{"compound": "MgBeSe2", "space_group": "P63mc", "method": "GGA-PBE", "calculated band gap [eV]": 2.60}
{"compound": "yttrium hafnate pyrochlore", "system": "+1% uniaxial strain along [110]", "method": "GGA-PBE", "cell volume per atom [Å³ per atom]": 13.2}
{"compound": "NbNCl", "space_group": "#31", "method": "DFT-LDA", "remark": "doubtful: it includes the strain energy of another functional's geometry", "enthalpy of formation [eV/atom]": -1.24}
{"compound": "MnP-type zirconium monotelluride", "method": "revTPSS", "density of states within about 0.2 eV of the Fermi energy [states/eV per atom]": 0.380}
{"compound": "SnZnSe2", "system": "sheet", "method": "r²SCAN", "effective mass of electrons [m0]": 0.44}
{"compound": "NiAs-type manganese selenide", "method": "r²SCAN", "remark": "doubtful: the differences between the cells may be largely numerical noise or rounding", "lowest q = 0 optical phonon frequency ν_opt (minus sign if imaginary) [cm^-1]": 70.52}
{"compound": "CrS2 (chromium disulfide)", "space_group": "#227", "system": "started as Fd-3m", "method": "SevenNet-l3i5 (machine-learned potential)", "remark": "doubtful: it includes the strain energy of another functional's geometry", "enthalpy of formation [eV/atom]": -0.54}
{"compound": "wurtzite mercury selenide", "space_group": "#186", "system": "on the lattice of CdSe", "method": "PET-OMAD-S (machine-learned potential)", "Hill-averaged shear modulus GH [GPa]": 11.15, "E_Hill [GPa]": 31.38, "elastic constant C11 [GPa]": 71.08, "elastic constant C12 [GPa]": 52.87, "elastic constant C13 [GPa]": 42.74, "elastic constant C33 [GPa]": 84.58, "expt.": "unstrained HgSe (F-43m): shear modulus 14.8 GPa (isotropic average of measured elastic constants)"}
{"compound": "TaVN2", "space_group": "#164", "method": "MACE-MPA-0 (machine-learned potential)", "Hill-averaged shear modulus GH [GPa]": 116.5, "E_Hill [GPa]": 306.0, "elastic constant C11 [GPa]": 448.8, "elastic constant C12 [GPa]": 198.7, "elastic constant C13 [GPa]": 171.7, "elastic constant C33 [GPa]": 476.2}
{"compound": "monoclinic hafnium oxide", "space_group": "#14", "method": "GGA-PBE", "remark": "doubtful: it includes the strain energy of another functional's geometry", "enthalpy of formation [eV/atom]": -3.45, "expt.": "formation enthalpy -1113 kJ/mol (monoclinic, 298 K)"}
{"compound": "SnGe11", "space_group": "P3m1", "method": "r²SCAN", "lowest q = 0 optical phonon frequency ν_opt (minus sign if imaginary) [cm^-1]": 37.45}
{"compound": "HfZr3O8", "space_group": "#15", "method": "GGA-PBE", "remark": "doubtful: it includes the strain energy of another functional's geometry", "enthalpy of formation [eV/atom]": -3.55}
{"compound": "Au3TaS2Te2", "space_group": "#35", "method": "r²SCAN", "directionally averaged hole effective mass (harmonic mean) [m0]": 0.355}
{"compound": "In2PAs", "space_group": "Cm", "system": "-1% uniaxial strain along [100]", "method": "GFN1-xTB (tight binding)", "cell volume per atom [Å³ per atom]": 27.2}
{"compound": "orthorhombic perovskite barium titanate", "system": "-2.4% biaxial strain in the (001) plane, other dimensions held", "method": "GGA-PBEsol", "static dielectric constant ε0": 59.8, "expt.": "unstrained BaTiO3 (orthorhombic perovskite, Amm2): static permittivity 800 (213 to 268 K, approximate, below 100 MHz)"}
{"compound": "CoAgNi", "space_group": "#156", "system": "-2.25% uniaxial strain along [0001]", "method": "GGA-PBEsol", "remark": "doubtful", "avg. transverse strain εT [%]": 0.563}